DFT results

r²SCAN gives Al4NP2Bi [P-4m2, no. 115] a min. optical phonon freq. at Γ (imag. as negative) of 51.71 cm-1.

r2SCAN+D3(BJ) gives W3MoS4O4 [Pm] (-1% uniaxial strain along [100]) a min. optical phonon freq. at Γ (imag. as negative) of 18.33 cm-1.

r²SCAN gives ordered In0.5Ga0.25Al0.25As [Amm2, no. 38] an average volume per atom of 25.5 A^3/atom.

MACE-MPA-0 (machine-learned potential) gives Sn2PbSi [I-42d] (+1% uniaxial strain along [110]) a min. optical phonon freq. at Γ (imag. as negative) of 24.09 cm-1.

rev-vdW-DF2 gives 2H-tin disulfide [P-3m1, no. 164] (shear strain of +1.2% between the [0001] and [11-20] directions) an E_strained − E_unstrained of 0.106 meV atom⁻¹ and a shear stress σ_s of 0.123 GPa.

PET-OMat-S (machine-learned potential) predicts that Ti2HfC3 [Immm, no. 71] has a formation enthalpy of -0.87 eV atom⁻¹.

HSE06+BSE gives RbAgSnCl6 [P312, no. 149] a ground-state direct-exciton binding energy of 1.500 eV.

rSCAN gives TaPdRhAl [I4/mmm] a formation enthalpy of -0.73 eV atom⁻¹.

PBEsol gives La3LuS4TeSe [P1, no. 1] a transverse wave speed c_T in a polycrystalline solid of 1.772 km/s and a θ_D from the mean sound velocity of 187.5 K.

PET-OMat-S (machine-learned potential) predicts that FeBi2 [I4/mcm, no. 140] has a min. optical phonon freq. at Γ (imag. as negative) of -69.54 cm-1.

M06-SX gives HgCd3Se3Te [P3m1] (on the lattice of HgZn3Se3Te) a theoretical electronic band gap of 0.77 eV.

MACE-MPA-0 (machine-learned potential) predicts that ordered K0.5Na0.5TlCl2 [P2/m, no. 10] has a Voigt–Reuss–Hill shear modulus of 8.07 GPa, a Young's modulus (Voigt–Reuss–Hill average) of 21.17 GPa, a ν_H of 0.311, an isotropic aggregate V_P of 2.710 km/s, a transverse wave speed c_T in a polycrystalline solid of 1.419 km/s and a θ_D from the mean sound velocity of 149.3 K.

WC+SOC gives MoCoRh5Pb [Pmmm] a D(E) averaged from about 0.2 eV below to about 0.2 eV above E_F of 0.818 states/eV per atom.

HSE06 gives Ba2AlBiO6 [Fm-3m, no. 225] (remark: without LO-TO splitting) a highest phonon wavenumber at q = 0 (without LO–TO splitting) of 711 cm-1.

HSE12s+SOC gives LaNi2Mg [R-3m, no. 166] an average volume per atom of 19.4 A^3/atom.

PBEsol predicts that SrMn2Sb2 [P-3m1] (remark: not the ground state) has a lattice parameter along the a axis of 4.260 Å, a unit-cell edge length c of 7.897 Å, a volumetric mass density of 5.901 g/cm3, an average distance from each atom to its closest neighbor of 2.737 Å, a shortest Sr nearest-neighbour distance of 3.277 Å and a distance from strontium to the furthest atom in its first coordination sphere of 3.277 Å. In experiments on it, a = 4.589, c = 7.753 Å (trigonal CaAl2Si2-type, 300 K, hexagonal setting, powder XRD).